First-principles data

According to r2SCAN+rVV10, tetragonal PdTeI [#131] has a modulus of rigidity (G) of 18 GPa and a Young's modulus of 45 GPa.
According to r2SCAN, from the Fermi surface, Ta₂AlC MAX phase has an average plasma frequency of 5.07 eV.
At the r2SCAN level, hexagonal Y₃Al [#194] shows an incompressibility of 46 GPa.
According to Boltzmann equation in the hybrid HSE06, with Cd's mass set to 200.6, Mg3CdO4 [Pmn21] (temperature: 300, mass of: Cd, mass: 200.6) has a coherence fraction κC/κL at room temperature (HSE06 phonon BTE, one element's mass changed) of 1.42 %, a four-phonon scattering fraction for heat-carrying phonons at room temperature (BTE, HSE06, one element's mass changed) of 6.7 %, a 50% heat accumulation mean free path Λ50 at room temperature from the Boltzmann transport equation (HSE06, mass substitution on one element) of 279.8 nm, an a-axis lattice thermal conductivity at room temperature (BTE, HSE06, atomic mass of one element modified) of 20.05 W m-1 K-1, a lattice thermal conductivity along the b axis at room temperature from the Boltzmann transport equation in HSE06 with the atomic mass of one element changed of 18.58 W m-1 K-1 and a c-axis lattice thermal conductivity κl at room temperature from Boltzmann transport with the HSE06 hybrid functional and a modified mass for one element of 24.28 W m-1 K-1.
According to Boltzmann equation in r2SCAN, monoclinic ordered ZnTe₀.₅S₀.₅ [#8] has a Wigner coherence term as a fraction of the total lattice thermal conductivity at room temperature (r2SCAN, Boltzmann transport) of 0.82 %, a κL anisotropy (max/min) at room temperature from the r²SCAN phonon BTE of 1.27, a lattice contribution to the thermal conductivity along the least conducting axis at room temperature, calculated by solving the BTE with the r²SCAN functional of 9.62 W m-1 K-1, an average phonon linewidth-to-frequency ratio at room temperature from the Boltzmann transport equation with r2SCAN of 1.69 % and an average κL (r2SCAN, 300 K) of 10.9 W m-1 K-1.
According to r2SCAN+rVV10, trigonal Bi₄InTe₇ [#164] has a magnetic moment of 0.00 Bohr magnetons per atom.
At the HSE06 level, tetragonal BaMnPF [#129] shows a calculated direct band gap of 1.92 eV.
At the Boltzmann equation in r2SCAN level, monoclinic Zn₃Ga₂Se₆ [#8] (temperature: 300, grain: 20) shows an orientation-averaged phonon thermal conductivity at room temperature from r²SCAN Boltzmann transport calculations of 6.90 W m-1 K-1, a lattice contribution to the thermal conductivity along the least conducting axis at room temperature, calculated by solving the BTE with the r²SCAN functional of 6.43 W m-1 K-1, a κL anisotropy (max/min) at room temperature from the r²SCAN phonon BTE of 1.14, an average phonon linewidth-to-frequency ratio at room temperature from the Boltzmann transport equation with r2SCAN of 1.10 %, a Wigner coherence term as a fraction of the total lattice thermal conductivity at room temperature (r2SCAN, Boltzmann transport) of 1.56 % and a direction-averaged κL (r2SCAN, 300 K, 20 nm grains) of 1.59 W m-1 K-1.
Experimentally, Sr2Al6O11 (Pnnm) has a volume of 11.84 Å³/atom (diffraction). At the r2SCAN+rVV10 level, Sr2Al6O11 [Pnnm] shows a cell volume per atom of 11.7 Å^3/atom.
At the Meep, on r2SCAN+rVV10 level, orthorhombic Ba₅Bi₃O [#62] (gap: HSE06, wavelength: 248, period: 100, width: 30, height: 150) shows a wire-grid polarizer extinction ratio at 248 nm of 20.6 dB and a wire-grid transmission for the passed polarisation at 248 nm of 43 %.
At the r2SCAN level, monoclinic Bi₅Ru₂O₁₂ [#12] shows an incompressibility of 118 GPa.
At the HSE06 level, ZnSc₂O₄ spinel (temperature: 300) shows a largest principal value of the lattice thermal conductivity tensor at room temperature (HSE06, phonon BTE) of 15.17 W m-1 K-1, an average lattice thermal conductivity without isotope scattering at room temperature from the Boltzmann transport equation using HSE06 of 15.33 W m-1 K-1, a four-phonon scattering fraction for heat-carrying phonons at room temperature (BTE, HSE06) of 5.3 %, a Λ at κ_cum/κL = 0.5 (HSE06 phonon BTE, 300 K) of 82.6 nm, an a-axis lattice thermal conductivity at room temperature (BTE, HSE06) of 15.17 W m-1 K-1 and a κL along b at room temperature (BTE, HSE06) of 15.17 W m-1 K-1.